Simulation summary

ordered Mg0.25Zn0.75Se (Cm, No. 8), Cm ordered phase, 46% dissimilar pairs; DFT (PBEsol); volume 23.3 Å³/atom
Ca4SbS2Cl (I4/mmm, No. 139); DFT (PBEsol); volume 25.2 Å³/atom
Ru3RhCo3 (R3m, No. 160); MACE-MPA-0 (machine-learned potential); elastic constant C44 125.5 GPa; Poisson's ratio (Hill average) 0.266; longitudinal speed of sound in a polycrystal 6.420 km/s; transverse speed of sound in a polycrystal 3.627 km/s; elastic Debye temperature 512.4 K
Nb3VPt4Si4 (Pm, No. 6); r2SCAN meta-GGA; formation energy -0.83 eV/atom
MgCdCu2Te4 (I-4m2, No. 119); BEEF-vdW; density of states within about 0.2 eV of the Fermi level 0.589 states/eV per atom
ZrIr2Co (P4/mmm, No. 123), -1.2% biaxial strain parallel to (100); DFT (PBEsol) (remark: doubtful: the average over energy may be far from the value at the Fermi level itself, and can even change the other way); density of states within about 0.2 eV of the Fermi level 0.892 states/eV per atom
Fe3Al2Si (P-3m1, No. 164), -1% biaxial strain parallel to (0001); SevenNet-l3i5 (machine-learned potential); volume 11.1 Å³/atom
Pt7Pd2 (P-31m); optPBE-vdW (remark: doubtful: it includes the strain energy of another functional's geometry); formation energy 0.00 eV/atom
rock-salt GaN (Fm-3m), -1.5% biaxial strain in the (110) plane; HSE06 hybrid DFT; computed band gap 1.93 eV; vs lab value: unstrained GaN (hexagonal, P63mc): band gap = 3.4 eV
La3Mg4Y (P4/mmm); r2SCAN meta-GGA; volume 30.5 Å³/atom
PtCo2PdNi4 (Pmmm, No. 47), +0.5% uniaxial deformation along [100]; DFT (PBEsol); density of states within about 0.2 eV of the Fermi level 1.448 states/eV per atom; spin polarisation near the Fermi level -76.27 %; largest spin moment on one atom 1.786 μB; energy relative to the unstrained cell 0.147 meV/atom; uniaxial stress, positive in tension 0.855 GPa
Sn2TeSe6 (P-31m, No. 162), in the unit cell of Sn2TeS6; DFT-LDA; density of states within about 0.2 eV of the Fermi level 0.090 states/eV per atom
Nb8Ni3Pd (C2/m, No. 12); DFT (PBEsol); elastic Debye temperature 366.3 K
PrNiSi (P4/nmm, No. 129); PET-OMat-S (machine-learned potential); volume 19.4 Å³/atom
TaRu2P2 (P-3m1, No. 164); DFT (PBEsol); volume 14.6 Å³/atom
CaMnAsH (P4/nmm, No. 129), at a pressure of 5 GPa; DFT-LDA; net magnetic moment 0.38 μB/atom
Ca3N2 (C2/m); DFT (PBEsol); formation energy -0.87 eV/atom; vs lab value: Ca3N2 (Ia-3): formation enthalpy = -108.2 kcal/mol (298 K)
CaTiIrGa (F-43m, No. 216); DFT-LDA; mean electron effective mass 0.97 m_e
PbSi8C (R3m, No. 160); PET-MAD-S 1.6 (machine-learned potential); lowest optical phonon at the zone centre (negative if imaginary) 40.48 cm⁻¹
cubic BaNbO3, -0.5% biaxial strain parallel to (111); SCAN+rVV10; volume 13.6 Å³/atom; vs lab value: unstrained BaNbO3 (Pm-3m): volume = 13.18 Å³/atom (diffraction)
BaMg2Si2O7 (C2/c), +4.5% biaxial strain in the (001) plane; WC; computed band gap 4.24 eV
MgCdRh8Zn4Si2 (I4/mmm, No. 139); HSE06 hybrid DFT; density of states within about 0.4 eV of the Fermi level 0.249 states/eV per atom
D019 MoIr3, -1% biaxial strain parallel to (0001); MACE-MPA-0 (machine-learned potential); energy relative to the unstrained cell 7.648 meV/atom; mean in-plane stress, positive in tension -8.673 GPa
SnSi2 (Pmna, No. 53), +2% uniaxial deformation along [010]; r2SCAN meta-GGA; longest distance from Sn to its first shell of neighbours 2.830 Å; mean transverse strain -0.588 %
WTaSiGe3 (C2, No. 5); r2SCAN+rVV10; density of states within about 0.2 eV of the Fermi level 0.395 states/eV per atom
NbS (P-6m2); OFR2; formation energy -1.06 eV/atom
In2CS (I-42d, No. 122), +4.5% uniaxial deformation along [110]; GLLB-SC; mean electron effective mass 0.09 m_e
PbSnS2 (P21/m, No. 11); AK13; computed band gap 1.40 eV; vs lab value: PbSnS2 (Pnma): optical gap = 1.05 eV
Al3Sb2As (Cmcm, No. 63); mBEEF; density of states within about 0.4 eV of the Fermi level 0.308 states/eV per atom
C7H5NO5 (P-1); HSE06+D3; lattice constant b 8.807 Å; lattice constant c 9.289 Å; density 1.711 g/cm³; mean distance to the nearest neighbour 1.151 Å; shortest distance from C to its first shell of neighbours 1.078 Å; longest distance from C to its first shell of neighbours 1.463 Å; vs lab value: a = 5.125, b = 8.776, c = 9.267 Å (single crystal, 120 K, single-crystal diffraction, on the paper's own axes)
VTaSiC3 (P3m1, No. 156), +1% uniaxial deformation along [1-100]; HSE06 hybrid DFT; density of states within about 0.2 eV of the Fermi level 0.312 states/eV per atom
Ti6IrPd (Pm-3); SevenNet-l3i5 (machine-learned potential); longitudinal speed of sound in a polycrystal 5.270 km/s; transverse speed of sound in a polycrystal 2.228 km/s; elastic Debye temperature 297.8 K